Benchmark for C4H7Cl3O (P21/c)

### Volume
| source | value | notes |
|---|---|---|
| r2SCAN+rVV10 | 12.33 Å³/atom | calculated |
| experiment | 13.40 Å³/atom | 150 K, diffraction |